| Formula | Symmetry | System | Functional | Remark | Result | expt. |
|---|---|---|---|---|---|---|
| BiSbTe3 | P2_1/m, monoclinic | - | r2SCAN+rVV10 | - | K0 29 GPa | - |
| Bi4Sb3Te | P-3m1, trigonal | - | r2SCAN+rVV10 | - | crystallographic density Dx 8.21 g cm⁻³; E_hull (compound itself excluded from the hull) 7 meV atom⁻¹; cohesive energy 2.70 eV per atom; DOS(EF) 0.14 per eV per atom | - |
| Sr4ZnIr3O12 | P-1, triclinic | - | r2SCAN | - | average volume per atom 12.3 Å³ per atom | - |
| NdPt2B | P6_222, hexagonal | - | r2SCAN | 4f moments left out | net magnetic moment μ 0.00 μB/atom | - |
| HfTiN | Cmmm, orthorhombic | - | G0W0@r2SCAN | - | G0W0 quasiparticle lifetime of electrons 2 eV above the Fermi level 4.7 fs; inelastic mean free path (IMFP) of 2 eV electrons from G₀W₀ 1.4 nm; inelastic mean free path (IMFP) of 5 eV electrons from G₀W₀ 0.3 nm; G0W0 quasiparticle lifetime of holes 2 eV below the Fermi level 4.0 fs; G0W0 hole inelastic mean free path at 2 eV 1.0 nm | - |
| Sc2BiP | R-3m, rhombohedral | - | r2SCAN | - | E_f -1.23 eV per atom | - |
| CuPdSbS3 | P2_12_12_1, orthorhombic | - | HSE06 | - | calculated direct gap Eg^dir 1.34 eV; calculated band gap with SOC 1.31 eV | - |
| Mg5Se4S | Cmc2_1, orthorhombic | (310) surface plane | r2SCAN | - | γ_surf 0.55 J m⁻² | - |
| 1T-silicon ditelluride | - | - | r2SCAN+D4 | - | K0 31 GPa | - |
| Hf3ZnO | Cmcm, orthorhombic | (010) surface plane | r2SCAN | - | WF 3.61 eV | - |
| Ba3W2O9 | R-3c, rhombohedral | - | r2SCAN | - | phononic thermal conductivity κph parallel to the crystallographic a axis at 300 K from the BTE at the r2SCAN level 1.39 W/m·K; component of the lattice thermal conductivity tensor along b at 300 K (DFT-r2SCAN, BTE) 1.39 W/m·K; c-axis phonon thermal conductivity κph at T = 300 K (Boltzmann transport equation, r²SCAN meta-GGA) 1.70 W/m·K; phonon mean-free-path at a normalised accumulated thermal conductivity of 0.5 at 300 K (Peierls–Boltzmann equation, r²SCAN) 7.4 nm; Tr(κL)/3 of the isotopically pure material at 300 K (BTE, r2SCAN functional) 1.50 W/m·K; 4-phonon to total scattering rate ratio for heat-carrying modes (phonon BTE, r2SCAN, 300 K) 12.1 % | - |
| MnPdAs | P-62m | - | r2SCAN | - | average volume per atom 16.1 Å³ per atom | - |
| Ni3Si4 | R-3m | - | anisotropic Eliashberg theory in r2SCAN | - | anisotropic Eliashberg Tc with the r2SCAN functional (incl. SOC correction, if any) 0.9 K | - |
| InSiTe3 | R-3 | - | DD-RSH-CAM with spin-orbit coupling | - | calculated electronic band gap 1.22 eV | - |
| chalcopyrite magnesium germanium arsenide | - | - | strained cells' levels (r2SCAN, without spin-orbit coupling) | - | hole deformation potential 1.9 eV | - |
| ε-indium monoselenide | - | - | r2SCAN+rVV10 | - | phononic thermal conductivity κph parallel to the crystallographic a axis at 300 K from the BTE at the r2SCAN level 11.48 W/m·K; component of the lattice thermal conductivity tensor along b at 300 K (DFT-r2SCAN, BTE) 11.48 W/m·K; c-axis phonon thermal conductivity κph at T = 300 K (Boltzmann transport equation, r²SCAN meta-GGA) 1.47 W/m·K; phonon mean-free-path at a normalised accumulated thermal conductivity of 0.5 at 300 K (Peierls–Boltzmann equation, r²SCAN) 85.7 nm; Tr(κL)/3 of the isotopically pure material at 300 K (BTE, r2SCAN functional) 8.30 W/m·K; 4-phonon to total scattering rate ratio for heat-carrying modes (phonon BTE, r2SCAN, 300 K) 15.2 % | InSe (R3m): thermal conductivity = 8.5 W/(m K) (in the basal plane, 295 K, beam-offset time-domain thermoreflectance); InSe (γ, R3m): thermal conductivity = 0.76 W/(m K) (along c) |
| ScNbGaC | P6_3mc, hexagonal | - | r2SCAN | - | E_f -0.68 eV per atom | - |
| Cd2Ge2As3P | C2, monoclinic | (201) surface plane | r2SCAN | - | γ_surf 0.65 J m⁻² | - |
| CrAu5 | Cmmm, orthorhombic | - | r2SCAN, with independent particles | - | Im(ñ) of the film at 365 nm 2.38; film refractive index at 365 nm 1.79 | - |
| PtAg8 | I4/mmm, tetragonal | - | r2SCAN | - | net magnetic moment μ 0.00 μB/atom | - |
| KCr(SO4)2 | C2/m | - | r2SCAN+U | - | net magnetic moment μ 0.00 μB/atom | KCr(SO4)2 (P-3): saturation moment per atom = 0.25 μB (powder, 1.8 K, magnetisation against field) |
| Tb4N3 | I4/mmm | - | r2SCAN | - | clean-limit coherence length (r2SCAN) 5589 nm; r2SCAN London penetration depth λL in the clean limit 61 nm; r2SCAN product λ⟨ω²⟩ of EPC constant and mean square phonon frequency 383 meV²; α²F-weighted log-average phonon energy from r2SCAN 25.5 meV; pair-breaking current density in the absence of defects 0.48 MA/cm² | - |
| SrPdSnSb | Cmcm, orthorhombic | - | Meep, on r2SCAN+rVV10 | - | wire-grid PER at 365 nm 18.5 dB; transmission of the wire grid at 365 nm 63 % | - |
| tristrontium aluminate (Sr3Al2O6) | R-3c, rhombohedral | - | r2SCAN | - | crystallographic density Dx 4.06 g cm⁻³; E_hull (compound itself excluded from the hull) 18 meV atom⁻¹; cohesive energy 5.89 eV per atom | - |